PdAsS in Pnma by DFT (r2SCAN) => share of sunlight that a flat surface absorbs 50 %, transmittance of daylight through a film 200 nm thick 0.0 %
dicobalt phosphide in Fm3̄m, no. 225 by DFT (r2SCAN) => net magnetic moment 0.00 μB per atom
Sr₂Y₅As₅ in I4/mmm, no. 139 by r²SCAN+rVV10 => density 4.69 g/cm³, energy above competing phases 67 meV/atom, cohesive energy 4.87 eV/atom, states at Fermi level 0.41 per eV per atom
Li₃VS₄ in P4̄3m, no. 215 by r²SCAN, for one domain at 0 K => size of the longitudinal piezoelectric coefficient d along c 0.0 pC/N
GaGeSiP in R3m, no. 160 by r²SCAN, of the electrons alone => refractive index 3.380, birefringence 0.074
Li4AgH3 in I4mm by r²SCAN, from the optical spectrum => plasma energy of the free electrons 3.65 eV
Pa₃Te in Pm3̄m, no. 221 by DFT-PBEsol => product of λ and the phonons' mean square energy 32 meV², logarithmic mean energy of the phonons that couple 11.5 meV
BaTeO3 in Pnma by DFT (r2SCAN) => volume 19.4 Å³ per atom [measured: BaTeO3 (P21/m): volume = 18.76 Å³/atom (diffraction)]
CdI2-type platinum(IV) oxide by hybrid DFT (HSE06) => calculated least direct gap 3.60 eV
CuPS in C222₁, no. 20 by DFT (r2SCAN) => density 4.08 g/cm³, cohesive energy 3.67 eV/atom
NaTaMoO6 in R3 by DFT (r2SCAN) => density 5.77 g/cm³, energy above competing phases 58 meV/atom, cohesive energy 6.02 eV/atom
SrInAsO in R3m, no. 160 by mBJ => calculated band gap in mBJ 1.84 eV
BaTaNbO₆ in P2/m, no. 10 by DFT (r2SCAN) => volume 13.9 Å³ per atom
Li4Zn5Si3 in P3m1 by r²SCAN+rVV10 => energy above competing phases 55 meV/atom, states at Fermi level 0.11 per eV per atom
CaPt₄Ge₁₂ in Im3̄, no. 204 by DFT (r2SCAN) => volume 19.1 Å³ per atom
MgPdGa in Pnma, no. 62 by DFT (r2SCAN) => bulk modulus 92 GPa
AgHgGaSe₃ in C222₁, no. 20 by hybrid DFT (HSE06) => calculated least direct gap 1.55 eV
LiMgN in P4/nmm by hybrid DFT (HSE06) => calculated least direct gap 2.15 eV [measured: LiMgN (alloy, Fm-3m): band gap = 3.2 eV (photoacoustic spectroscopy)]
SrPd₂Ga in R3̄m, no. 166 by DFT (r2SCAN) => net magnetic moment 0.00 μB per atom
AgTaSe₂ in P6₃/mmc, no. 194 by r²SCAN+rVV10 => calculated band gap 0.00 eV
SnSbTe2Cl in R3m by r²SCAN+rVV10 => calculated Kane energy of the transition across the least direct gap 0.63 eV
Lu(IO₃)(OH)₂ in P1, no. 1 by r²SCAN+rVV10 => net magnetic moment 0.00 μB per atom
ordered SrCd₀.₅Zn₁.₅O₃ in P1, no. 1 by DFT (r2SCAN) => formation energy -1.98 eV per atom
SrCdSn₂O₆ in R3, no. 146 by DFT (r2SCAN) => density 6.89 g/cm³, energy above competing phases 37 meV/atom, cohesive energy 4.67 eV/atom